First-principles data

| formula | symmetry | theory | result | measured |
|---|---|---|---|---|
| CsNi2S3 | P-3m1, #164 | r2SCAN shifted to the HSE06 gap | theoretical onset energy in excess of the band gap Eg 0.18 eV; photon energy at which the direct absorption coefficient reaches 10 μm⁻¹ 1.59 eV; α_dir(589 nm) 15 per μm; limiting efficiency of a 0.5-micrometre-thick solar cell based on the direct absorption spectrum 27.0 % | - |
| tetragonal Heusler Rh2FeSn | - | r²SCAN | total magnetic moment per atom 1.03 μB per atom | saturation moment per atom 0.925 μB |
| SmP5O14 | P21/c, #14 | r²SCAN | samarium 5d occupation number per atom 1.1; occupied Sm 5d band center relative to the valence band maximum -3.69 eV; phosphorus 3p occupation number per atom 1.1; occupied P 3p band center relative to the valence band maximum -5.93 eV; oxygen 2p occupation number per atom 4.9; occupied O 2p band center relative to the valence band maximum -3.02 eV | - |
| Tl2DyInI6 | R3 | r2SCAN+rVV10 | EFG Vzz (In) 1.78 ×10²¹ V/m²; In quadrupolar asymmetry parameter ηQ 0.00; magnitude of e²qQ/h at the In site 33.1 MHz; highest In NQR frequency 5.52 MHz | - |
| Rb3Sc3TiSe8 | R-3m, #166 | r2SCAN+rVV10 | effective mass of electrons in the (001) plane 1.3 m0; electron effective mass along the c axis 4.2 m0 | - |
| CeYBr5 | P21/m, #11 | HSE06 | theoretical bandgap 0.70 eV | - |
| BaMgRuIn2 | P4/mmm, #123 | r²SCAN | indium 5p occupation number per atom 2.4; centre of gravity of the occupied In 5p states with respect to the Fermi energy -2.16 eV | - |
| Sc2HfPd3 | Cmmm, #65 | r²SCAN | Sc 3d projected DOS at the Fermi level (states/eV per Sc atom) 0.84; Hf 5d projected DOS at the Fermi level (states/eV per Hf atom) 0.91; Pd 4d projected DOS at the Fermi level (states/eV per Pd atom) 0.22 | - |